First-principles data

Within MACE-MPA-0 (machine-learned potential), orthorhombic MoWNbSi$_6$ [Imm2, no. 44] is found to have a ΔH$_f$ of -0.44 eV atom⁻¹.
Within LAK, tetragonal SnZrBa$_2$O$_6$ [P4/mmm, no. 123] is found to have an effective mass of electrons of 0.40 mₑ.
Within PBEsol, trigonal ordered CuIn$_{0.5}$Ga$_{0.5}$O$_2$ [P$\bar{3}$m1, no. 164] (+2.4% uniaxial strain along [1-100]) is found to have an effective mass of electrons of 0.47 mₑ.
trigonal AsGe$_2$BiSe$_5$ [P3m1, no. 156] was studied in rev-vdW-DF2, where its ΔH$_f$ equals -0.22 eV atom⁻¹.
Within PBEsol, monoclinic ZrSrC$_4$ [C2/m, no. 12] is found to have a theoretical bandgap energy of 0.00 eV.
Li2TaNbO6 [C2] (-1.5% biaxial strain in the (001) plane) was studied in r²SCAN, where its energy difference ΔE with respect to the unstrained lattice equals 4.883 meV/atom and its mean in-plane stress σ$_∥$ (positive = tensile) equals -4.490 GPa.
Within PBE, tetragonal VZrCN [P4/mmm, no. 123] (remark: doubtful) is found to have a mean atomic volume of 11.1 Å³/atom.
Within PBEsol, In3PAs2 [P3m1] is found to have a mean atomic volume of 27.3 Å³/atom.
BaCd2Sb2 [P-3m1] was studied in PBEsol, where its stiffness matrix element C44 equals 8.70 GPa, its Poisson's ratio (Voigt–Reuss–Hill average) equals 0.338, its polycrystalline longitudinal sound velocity equals 3.168 km s⁻¹, its isotropic aggregate V$_S$ equals 1.569 km s⁻¹ and its Debye temperature (elastic) equals 165.8 K.
Within PBE, Na2AuClBr2 [P3m1] is found to have a ΔH$_f$ of -1.07 eV atom⁻¹.
Measurements on unstrained ThOs2Si2 (I4/mmm) find a = 4.19 Å. Within r²SCAN, ThOs2Si2 [I4/mmm] (-1.5% uniaxial strain along [001]) is found to have a cell length a of 4.241 Å, a unit-cell edge length c of 9.611 Å, a ρ of 12.85 g/cc, a ⟨d$_{NN}$⟩ of 2.565 Å, a shortest bond length from Th to its first coordination sphere of 3.205 Å and a distance from Th to its farthest first-shell neighbor of 3.538 Å.
hexagonal BiTeCl [P6$_3$mc, no. 186] (+1.6% biaxial strain in the (0001) plane, other dimensions held) was studied in PBE+D3(BJ) (remark: doubtful), where its average high-frequency dielectric constant equals 9.212 and its static refractive index n(0) averaged over directions equals 3.035.
Within r²SCAN, Sn2Si3 [Cm] (-2% biaxial strain in the (001) plane) is found to have a cell length a of 13.45 Å, a cell parameter along the b axis of 4.059 Å, a unit-cell edge length c of 10.26 Å, a ρ of 4.318 g/cc, a ⟨d$_{NN}$⟩ of 2.459 Å and a shortest bond length from Si to its first coordination sphere of 2.344 Å.
monoclinic HfO$_2$ [P2$_1$/c, no. 14] was studied in LDA (remark: doubtful: it includes the strain energy of another functional's geometry), where its energy relative to the fluorite phase equals -55.10 meV/atom.
Within PBE, tetragonal Sr$_2$Cs$_5$As$_3$ [I4/mmm, no. 139] (remark: doubtful: the gap is so narrow that the bands may be crossed or inverted) is found to have a theoretical bandgap energy of 0.12 eV.
Fe2Co3Pt7Ni2 [P4mm] was studied in PW91, where its near-Fermi-level density of states (DOS, window half-width ≈ 0.4 eV) equals 1.113 states/eV per atom, its spin polarization near the Fermi level equals -40.36 % and its largest local magnetic moment (spin contribution) equals 2.813 Bohr magnetons.
cubic ordered Mg$_{0.75}$Hg$_{0.25}$ [Pm$\bar{3}$m, no. 221] (on the lattice of Mg3In) was studied in PBEsol, where its near-Fermi-level density of states (DOS, window half-width ≈ 0.2 eV) equals 0.412 states/eV per atom, its polycrystalline shear modulus in the Voigt-Reuss-Hill approximation equals 14.99 GPa, its isotropic Young's modulus in the Voigt–Reuss–Hill (VRH) scheme equals 39.21 GPa, its stiffness matrix element C11 equals 48.19 GPa, its stiffness matrix element C12 equals 26.97 GPa and its stiffness matrix element C44 equals 18.89 GPa.
trigonal Ru$_2$ZrN$_3$ [P$\bar{3}$m1, no. 164] was studied in PBEsol, where its near-Fermi-level density of states (DOS, window half-width ≈ 0.2 eV) equals 0.613 states/eV per atom.
Co4FePt3 [I4/mmm] was studied in r2SCAN+rVV10, where its D(E$_F$) equals 0.881 states/eV per atom and its largest local magnetic moment (spin contribution) equals 3.192 Bohr magnetons.
Within WC, orthorhombic ordered Mg$_{0.8}$Cd$_{0.2}$O [Immm, no. 71] (at 8 GPa) is found to have a theoretical bandgap energy of 2.44 eV.
Within r²SCAN, triclinic NiNa$_6$B$_4$O$_{10}$ [P$\bar{1}$, no. 2] is found to have a largest local magnetic moment (spin contribution) of 1.670 Bohr magnetons.
Experimentally, unstrained TiN (face-centred cubic, Fm-3m) has a density of 5.4 g/cm³ (298 K). TiN (-1% biaxial strain in the (001) plane) was studied in PBE, where its ρ equals 5.436 g/cc, its ⟨d$_{NN}$⟩ equals 2.104 Å, its shortest bond length from N to its first coordination sphere equals 2.104 Å, its distance from N to its farthest first-shell neighbor equals 2.134 Å and its ε$_⊥$ (normal to the (001) plane) equals 0.396 %.
tetragonal AlLaS$_3$ [I$\bar{4}$m2, no. 119] was studied in PBE+D3(BJ), where its stiffness matrix element C11 equals 137.2 GPa, its stiffness matrix element C12 equals 57.23 GPa, its stiffness matrix element C13 equals 33.94 GPa, its stiffness matrix element C33 equals 127.3 GPa and its stiffness matrix element C44 equals -49.39 GPa.
A 2D slab of WSeTe (-1% uniaxial strain in its plane, at right angles to a shortest lattice vector) was studied in PBEsol, where its electron affinity χ equals 3.44 eV.
A 2D slab of Al$_2$NCl (+3% biaxial strain in its plane) was studied in PBEsol, where its electron affinity χ equals 2.88 eV.
trigonal ordered Ge$_{0.25}$Si$_{0.75}$ [P3m1, no. 156] was studied in HSE06, where its theoretical bandgap energy equals 0.93 eV.
When InSb (ZnS type, F-43m) is measured, the formation enthalpy is -30.7 kJ/mol, or -0.159 eV/atom (298 K). rock-salt InSb [Fm-3m] was studied in PET-OMat-S (machine-learned potential), where its ΔH$_f$ equals 0.04 eV atom⁻¹.
rhombohedral ordered Ga$_{0.6}$Al$_{0.4}$Sb$_{0.4}$As$_{0.6}$ [R3m, no. 160] was studied in LDA, where its theoretical bandgap energy equals 0.00 eV.
Within PBE, CoSBr [Pmmn] (remark: doubtful: it includes the strain energy of another functional's geometry) is found to have a ΔH$_f$ of -0.48 eV atom⁻¹.
Within r2SCANh, tetragonal ordered Sr$_{0.5}$Ca$_{0.5}$Zr$_{0.5}$Ti$_{0.5}$O$_3$ [P$\bar{4}$2c, no. 112] (remark: doubtful: it includes the strain energy of another functional's geometry) is found to have a relative energy E$_{rel}$ (reference: I$\bar{4}$ ordering) of 15.50 meV/atom.
Within PBEsol, rhombohedral Ga$_2$Cd$_3$O$_6$ [R3m, no. 160] (+3% uniaxial strain along [11-20]) is found to have a strain averaged over the two transverse directions of -1.284 %.
Within PBEsol, TiPtSi [F-43m] is found to have a ρ of 9.041 g/cc, a ⟨d$_{NN}$⟩ of 2.529 Å, a cell length a of 5.840 Å and an average Ti-site bond length (4 nearest neighbors) of 2.529 Å.